DFT results

Crystal  Space group  Case  Method  Result  measured
BaSb3  P21/c  -  SevenNet-0 (machine-learned potential)  V/N 35 Å^3/atom  -
rhombohedral Au2Ga2S3Se  R3m, No. 160  on the lattice of In2Ga2S3Se  r2SCAN+D3(BJ)  calculated band gap Eg 0.0 eV  -
cubic Pd7Rh  Fm-3m, No. 225  -  MACE-MPA-0 (machine-learned potential)  longitudinal wave velocity of the polycrystalline aggregate 4.446 km s⁻¹; shear sound speed (polycrystalline) 2.199 km s⁻¹; Debye temperature from elastic constants 296.1 K  -
silicon-V  -  started as P6/mmm  vdW-DF-cx  V/N 15 Å^3/atom  Si (Fd-3m): volume 20.02 Å³/atom (298 K, diffraction)